Computed values

1. rhombohedral CaTi4S8 (R-3m, no. 166), uniaxially strained by -2% along [11-20]: PET-OMat-S (machine-learned potential) average volume per atom 21.1 A^3/atom
2. L10 NiFe (P4/mmm), at 10 GPa: DFT (PBE) average volume per atom 10.8 A^3/atom [measured: NiFe (P4/mmm) at ambient pressure: volume = 11.49 Å³/atom (diffraction)]
3. B2 LuIr: BLYP average volume per atom 19.7 A^3/atom [measured: volume = 18.50 Å³/atom (diffraction)]
4. tetragonal Bi2ScAlO6 (P4/mmm, no. 123), at a pressure of 4 GPa: PET-OMat-S (machine-learned potential) average volume per atom 11.9 A^3/atom